Calculated properties

[r²SCAN] LaHfPd2 (P4/mmm): resistivity times mean free path, ρλ (along c) = 15.89 10⁻¹⁶ Ω m²
[GGA-PBEsol] YCoH₆ (R-3m, #166): theoretical smallest direct gap = 1.744 eV
[HSE] ordered K₀.₅Na₀.₅MgAs (P4mm, #99): theoretical band gap = 1.70 eV
[GGA-PBEsol] MoGeSi (I4mm, #107): density = 7.742 g/cm³, mean distance to the nearest neighbour = 2.617 Å, lattice constant a = 3.246 Å, lattice constant c = 8.008 Å, mean distance from the Mo site to its 10 nearest neighbours = 2.653 Å
[PBEsol+DMFT] Hf2TiVN2 (Pm): largest lasting moment of a d shell in the paramagnet = 0.307 μB, largest instantaneous moment of a d shell = 1.890 μB, mass enhancement of the quasiparticles = 1.226
[r²SCAN] ordered MnGe₀.₅Si₀.₅As₂ (I-4, #82) (remark: not the ground state): theoretical band gap = 0.00 eV
[PET-OMat-S (machine-learned potential)] PdAu₂In (P4/mmm, #123): elastic constant C44 = 33.81 GPa, Poisson's ratio (Hill average) = 0.402, longitudinal speed of sound in a polycrystal = 3.329 km/s, transverse speed of sound in a polycrystal = 1.349 km/s, elastic Debye temperature = 173.6 K
[r²SCAN] Sc₂CuGa₃ (P3m1, #156): formation energy = -0.64 eV per atom
[PBEsol+D3(BJ)] Al3Sn (Pm-3m) (remark: doubtful): mean Fermi velocity = 10.62 10⁵ m/s
[r²SCAN+rVV10] ordered In₀.₇₅Al₀.₂₅As₀.₅Sb₀.₂₅P₀.₂₅ (Cm, #8): hole mass (harmonic mean over directions) = 0.144 m_e
[PET-OMAD-S (machine-learned potential)] ordered Hf₀.₅Zr₀.₅Ag (P4mm, #99): elastic constant C44 = 78.57 GPa, Poisson's ratio (Hill average) = 0.312, longitudinal speed of sound in a polycrystal = 4.163 km/s, transverse speed of sound in a polycrystal = 2.177 km/s, elastic Debye temperature = 271.4 K
[HISS] Ba₂OsBiO₆ (R-3, #148) (remark: not the ground state; without LO-TO splitting): highest zone-center phonon frequency = 793 cm⁻¹
[PET-OMat-S (machine-learned potential)] CdZn3SeTeS2 (Pmm2): volume = 24.7 Å³ per atom
[HSE] Al₂NP (R3m, #160), 2.5 GPa: theoretical smallest direct gap = 0.327 eV
[HSE06+D3] hafnium molybdate (P-3m1, #164), -3.6% (0001) biaxial strain, out-of-plane dimension fixed: mean distance to the nearest neighbour = 1.760 Å, shortest distance from Mo to its first shell of neighbours = 1.694 Å, longest distance from Mo to its first shell of neighbours = 1.759 Å
[SOGGA] CaNiSi₂ (P6₃/mmc, #194): volume = 16.7 Å³ per atom
[HSE] molybdenum(VI) oxide (Pbcm, #57) (remark: doubtful: two programs disagree under PBEsol): formation energy = -1.88 eV per atom [lab value: MoO3 (Pnma): formation enthalpy = -744.6 kJ/mol (298 K)]
[r²SCAN] B₄PAsSb₂ (Amm2, #38): lattice constant a = 3.498 Å, lattice constant b = 6.996 Å, lattice constant c = 9.980 Å, density = 5.338 g/cm³, mean distance to the nearest neighbour = 2.088 Å, shortest distance from Sb to its first shell of neighbours = 2.208 Å
[DFT-LDA] orthorhombic-II zirconium dioxide: static dielectric constant = 24.9 [lab value: ZrO2 (phase not stated): static permittivity = 25 (approximate value)]
[vdW-DF-cx] Ni₂CuZn₅ (I4/mmm, #139): density of states within about 0.2 eV of the Fermi level = 0.387 states/eV per atom
[vdW-DF3-opt2] Mg2CoZn2Cu (C2/m): volume = 14.4 Å³ per atom
[r²SCAN] ordered Cd₀.₅Zn₀.₅Au (P4/mmm, #123): density of states within about 0.2 eV of the Fermi level = 0.228 states/eV per atom, mean Fermi velocity = 14.17 10⁵ m/s, Drude plasma energy (mean over directions) = 9.055 eV, Drude plasma energy (in the basal plane) = 9.015 eV, Drude plasma energy (along c) = 9.133 eV, resistivity times mean free path, ρλ (mean over directions) = 9.035 10⁻¹⁶ Ω m²
[SCAN] La3AlC (Pm-3m): volume = 28.2 Å³ per atom
[r²SCAN+rVV10] FeC₂N₂S₂ (P-1, #2) (remark: doubtful): net magnetic moment = 0.00 μB per atom
[r²SCAN] CaTiN₂ (I-42d, #122), same cell size and shape as CaSnN₂: static dielectric constant = 30.5
[r²SCAN+D3(BJ)] Ga₂AlPAs₂ (I-4m2, #119): theoretical band gap = 1.80 eV
[r²SCAN] ordered In₀.₅Al₀.₅S (Pnma, #62): hole mass (harmonic mean over directions) = 0.512 m_e
[HSE] zircon-type calcium chromate: theoretical smallest direct gap = 3.554 eV
[DFT-LDA] ordered Ta₀.₅Nb₀.₅PtPd₄ (C2/m, #12): density of states within about 0.4 eV of the Fermi level = 0.677 states/eV per atom
[r²SCAN] ZrNb2Si6 (C222): electron-phonon coupling constant λ = 0.252, electrons' mean free path at 300 K = 15.64 nm
[r²SCAN] hexagonal tungsten disilicide, -1% axial strain in the [1-100] direction: volume = 13.3 Å³ per atom [lab value: unstrained WSi2 (I4/mmm): volume = 13.48 Å³/atom (diffraction)]
[HSE] CuInAl3GaS8 (R3m): formation energy = -0.97 eV per atom